Ca2BO3F (R-3c) (cell parameters taken from Cd2BO3F) was studied in B3LYP, where its computed smallest direct gap equals 5.559 eV. As4Se5 (P2_1/m) was studied in HSE06+D3, where its computed smallest direct gap equals 2.294 eV. Sn2S3Se (P-1) (-3.6% biaxial strain parallel to (001)) was studied in LDA, where its computed smallest direct gap equals 0.393 eV. As measured, MoO3 (orthorhombic alpha-MoO3, Pnma) has a smallest direct gap of 3.2 eV (nanostructure, diffuse reflectance spectroscopy). Within GW (G0W0@r²SCAN), MoO3 (molybdic oxide) (Cmcm) (+1% axial strain in the [100] direction) is found to have a computed smallest direct gap of 1.508 eV. As measured, unstrained BaO (NaCl type, Fm-3m) has a smallest direct gap of 3.98 eV (single crystal, 2 K, direct gap at X point). NiAs-type barium monoxide (cell parameters taken from RaO) was studied in r2SCAN, where its computed smallest direct gap equals 2.907 eV. Experimentally, unstrained MgGeO3 (Pbca) has an optical gap of 5.68 eV (polycrystal, 295 K, diffuse reflectance). post-perovskite magnesium metagermanate (Cmcm) (+1% biaxial strain parallel to (001), zero out-of-plane strain) was studied in PBEsol, where its computed smallest direct gap equals 2.525 eV. Within HSE06, Cs3TeO3F3 (R3) is found to have a computed smallest direct gap of 4.712 eV. Sn2Ge5Te7 (R-3m) (-1% axial strain in the [0001] direction) was studied in SG4, where its computed smallest direct gap equals 0.163 eV. Within PBE0, tetragonal zircon bismuth orthovanadate (I4_1/amd) (+2.4% biaxial strain parallel to (001)) is found to have a computed smallest direct gap of 4.711 eV. Cd5Pb3S7Te (Cm) was studied in GW (G0W0@r²SCAN), where its computed smallest direct gap equals 2.818 eV and its median energy of the optical transitions equals 5.729 eV. Within HSE06, Ag4CdHgSn2S4Se4 (P1) (at a pressure of 3 GPa) is found to have a computed smallest direct gap of 0.954 eV. Within HSE12, C2H6Zn (P2_1/c) (at a pressure of 2 GPa) is found to have a computed smallest direct gap of 6.038 eV. Measurements on Ga2Al3N5 (alloy, P63mc) find a band gap of 5.0 eV (film, 10 K, band-edge photoluminescence peak). Within evGW0@r²SCAN, Ga2Al3N5 (C2/m) is found to have a computed smallest direct gap of 4.575 eV. Rb2TeCl4Br2 (I4/mmm) was studied in optB88-vdW, where its computed smallest direct gap equals 2.354 eV. Within HSE06+D3, C6H16Al2Cl4N2 (P-1) (+0.5% axial strain in the [010] direction) is found to have a computed smallest direct gap of 7.240 eV. Within evGW0@r²SCAN, Ga2Zn2O5 (P-3m1) is found to have a computed smallest direct gap of 3.817 eV. C2Cl4N3Sb (Cmcm) was studied in TPSSh, where its computed smallest direct gap equals 2.405 eV. C8H4N2 (P2_1/c) (at a pressure of 3 GPa) was studied in evGW@r²SCAN, where its computed smallest direct gap equals 5.679 eV. Within HSE06, YScGaN3 (Imm2) is found to have a computed smallest direct gap of 2.705 eV. Within GW (G0W0@PBEsol), Ag2PbSiO4 (I-4) (at 16 GPa) is found to have a computed smallest direct gap of 2.082 eV. Sc4GaN5 (I-4m2) was studied in HSE06, where its computed smallest direct gap equals 3.479 eV. Within HSE06, KNbO3 (potassium niobium oxide) (Pm-3m) (uniaxially strained by +1% along [001], zero transverse strain) is found to have a computed smallest direct gap of 3.524 eV, a median energy of the optical transitions of 7.155 eV, an energy relative to the unstrained cell of 1.453 meV/atom and a uniaxial stress, positive in tension of 4.127 GPa. ZrS2Br2 (C2/m) was studied in CAM-B3LYP, where its computed smallest direct gap equals 5.336 eV. Within r²SCAN+D3(BJ), PoBiBr (P3m1) (+3% axial strain in the [11-20] direction) is found to have a computed smallest direct gap of 0.881 eV. Within HSE06, CdHg3Zn4Se8 (P3m1) is found to have a computed smallest direct gap of 0.699 eV. C5H8F4N2O (C2/c) was studied in r²SCAN+D3(BJ), where its computed smallest direct gap equals 4.915 eV. Within rev-vdW-DF2, Na5CuO2Te (P4/mmm) (+1.2% shear strain between [100] and [001]) is found to have a computed smallest direct gap of 1.644 eV. Ba3PbO4 (Cmmm) was studied in PBEsol, where its computed smallest direct gap equals 2.324 eV. Rb2Pb3Te5 (C2/m) (cell parameters taken from Rb2Ge3Te5) was studied in PBEsol (remark: doubtful: the gap is so narrow that the bands may be crossed or inverted), where its computed smallest direct gap equals 0.079 eV. Within HSE06, Pb2CaB6O12 (R-3) (-1.5% biaxial strain parallel to (0001)) is found to have a computed smallest direct gap of 5.668 eV. Within r2SCAN, Hf2ZrTiO8 (I-42m) is found to have a computed smallest direct gap of 3.938 eV. Within DD-r²SCANH, Be2CuInTe4 (I-42m) is found to have a computed smallest direct gap of 2.141 eV.